Volume, by material and method

Na2AlSi3O8(OH) (P-1)
- calculated, r2SCAN: 12.42 Å³/atom
- measured: 12.48 Å³/atom (diffraction)

Rb2PtS2 (Immm)
- calculated, PBE: 27.25 Å³/atom
- calculated, CHGNet 0.3.0 (machine-learned potential): 27.59 Å³/atom
- calculated, PBEsol: 25.6 Å³/atom
- calculated, r2SCAN: 26.43 Å³/atom
- calculated, LDA: 24.44 Å³/atom
- measured: 26.33 Å³/atom (diffraction)

CsTbP4O12 (P21)
- calculated, r2SCAN: 15.24 Å³/atom
- measured: 15.16 Å³/atom (diffraction)

C14H14N4O6 (P-1)
- calculated, HSE06+D3(BJ): 8.997 Å³/atom
- calculated, HSE06+D3: 8.958 Å³/atom
- calculated, rVV10: 8.805 Å³/atom
- calculated, r2SCAN+D3(BJ)-ATM: 8.757 Å³/atom
- calculated, PET-MAD-S 1.6+D3(BJ) (machine-learned potential): 8.728 Å³/atom
- measured: 9.58 Å³/atom (150 K, diffraction)